With PBEsol, we obtain for CaLu2O4 (Fd-3m) a bulk modulus of 129 GPa.
As measured, C10H5F5Fe (P21/m) at ambient pressure has a volume of 10.81 Å³/atom (100 K, diffraction). Calculations on C10H5F5Fe (P21/m) (at 3 GPa) with HSE06+D3 yield a volume of 9.3 Å³/atom.
In experiments on Fe (α (bcc), Im-3m), the bulk modulus is 167 GPa (300 K). Calculations on Fe (Fm-3m) with PBEsol (remark: doubtful) yield a bulk modulus of 300 GPa.
Calculations on NiRh7Pd2 (C2) (+1.6% biaxial strain in the (001) plane) with r2SCAN yield a net magnetic moment of 0.34 μB/atom.
Calculations on LiScSn2O6 (R3) with HSE06 yield a formation energy of -2.26 eV/atom.
With rVV10, we obtain for C16H22Br6F2As2Sn (P-1) a lowest optical phonon at the zone centre (negative if imaginary) of 26.72 cm⁻¹.
Calculations on Pb5CdSe6 (P-3m1) (at 2 GPa) with PBE0-1/3 yield a calculated band gap of 1.63 eV.
Experimentally, C14H10N4O4 (P-1) has a = 3.684, b = 7.582, c = 12.451 Å (single crystal, 298 K, single-crystal X-ray diffraction, on the paper's own axes). With r2SCAN+D3(BJ), we obtain for C14H10N4O4 (P-1) (-0.8% uniaxial strain along [100]) a lattice constant a of 3.597 Å, a lattice constant b of 7.531 Å, a lattice constant c of 12.29 Å, a density of 1.536 g/cm³, a mean distance to the nearest neighbour of 1.139 Å and a shortest distance from C to its first shell of neighbours of 1.080 Å.
Calculations on RaAs2O6 (P-31m) (+0.8% uniaxial strain along [1-100]) with PBEsol yield an energy relative to the unstrained cell of 0.420 meV/atom and a uniaxial stress, positive in tension of 1.391 GPa.
Calculations on SrAu2GeS2Se2 (P21212) (P21212 order with 46% unlike pairs) with r2SCAN yield a formation energy of -0.80 eV/atom.
With PBEsol, we obtain for SrAg2GeSi (I4mm) a lattice constant a of 4.379 Å, a lattice constant c of 10.52 Å, a density of 6.652 g/cm³ and a mean distance to the nearest neighbour of 2.649 Å.
Calculations on LaCdPS (R-3m) (+3.6% shear strain between [0001] and [1-100]) with r2SCAN yield a mean electron effective mass of 0.22 m_e.
With LDA, we obtain for CuNi2AuIn2 (Cmmm) a calculated band gap of 0.00 eV.
With PET-OMat-S (machine-learned potential), we obtain for Cr2Ni3Ir3 (Fmmm) a volume of 12.7 Å³/atom.
With LDA, we obtain for NaAu3GeTe4 (P-43m) a calculated band gap of 0.00 eV.
Calculations on AuTaBr6 (R-3) with r2SCAN yield a calculated smallest direct gap of 1.071 eV.
With r2SCAN, we obtain for Ca3LaSe4 (Cmmm) a formation energy of -2.26 eV/atom.
With rMS-RPBEl, we obtain for Zr2Si3C5 (I-4m2) (remark: doubtful: it includes the strain energy of another functional's geometry) a formation energy of -0.09 eV/atom.
Calculations on HfVCoSi2 (I-4m2) (on the lattice of HfZrCoSi2) with HSE06 yield a calculated band gap of 0.00 eV.
Experimentally, LuRu (Pm-3m) has a volume of 18.45 Å³/atom (diffraction). With PET-OMat-S (machine-learned potential), we obtain for LuRu (Pm-3m) a volume of 18.5 Å³/atom.
Calculations on Co3Ag2Cu2 (Cm) (at 10 GPa) with PBEsol yield a net magnetic moment of 0.66 μB/atom.
With PET-OMat-S (machine-learned potential), we obtain for InSiP (R3m) (remark: without LO-TO splitting) a highest zone-center phonon frequency of 451 cm-1.
With PET-OMAD-S (machine-learned potential), we obtain for HfRh5 (Cmmm) (at 2 GPa) a volume of 14.2 Å³/atom.
With WC, we obtain for CsAuHgS2 (Cmme) a volume of 26.3 Å³/atom.
Calculations on Nb6Mn7 (R-3m) with PET-OMat-S (machine-learned potential) yield a bulk modulus of 179 GPa.
Calculations on ScNbO4 (Cmmm) with HLE16 yield a hole mass (harmonic mean over directions) of 2.720 m_e.
Calculations on Hf3NiN (Cmcm) with PBEsol yield a density of states within about 0.2 eV of the Fermi level of 0.439 states/eV per atom, a shear modulus (Hill average) of 99.88 GPa, a Young's modulus (Hill average) of 254.2 GPa, a Poisson's ratio (Hill average) of 0.272, a longitudinal speed of sound in a polycrystal of 4.895 km/s and a transverse speed of sound in a polycrystal of 2.738 km/s.
Calculations on Sc2V2O7 (C2/m) (spins alternating (110) planes) with r2SCAN yield a density of 3.598 g/cm³ and a mean distance to the nearest neighbour of 1.856 Å.
With HSE06, we obtain for ordered In0.4Ga0.6As (Imm2) a lattice constant a of 4.128 Å, a lattice constant b of 20.73 Å, a lattice constant c of 5.841 Å, a density of 5.406 g/cm³ and a mean distance to the nearest neighbour of 2.490 Å.
Calculations on Rh5Co (P-3m1) (+0.5% biaxial strain in the (0001) plane) with PBEsol yield a density of states within about 0.2 eV of the Fermi level of 1.295 states/eV per atom, a spin polarisation near the Fermi level of -7.19 %, a largest spin moment on one atom of 1.686 μB, a magnetocrystalline anisotropy per volume (positive for an easy axis) of 0.231 MJ/m³, an orbital moment of the most magnetic element of 0.098 μB and an energy relative to the unstrained cell of 1.145 meV/atom.
Calculations on a 2D sheet of ordered Hf0.8Zr0.2Se2 (+0.75% biaxial strain in its plane) with HISS+SOC yield a calculated smallest direct gap of 2.340 eV.
With HISS+SOC, we obtain for In4Ga3As6Sb (R3m) (remark: doubtful: the gap is so narrow that the bands may be crossed or inverted) a calculated smallest direct gap of 0.137 eV.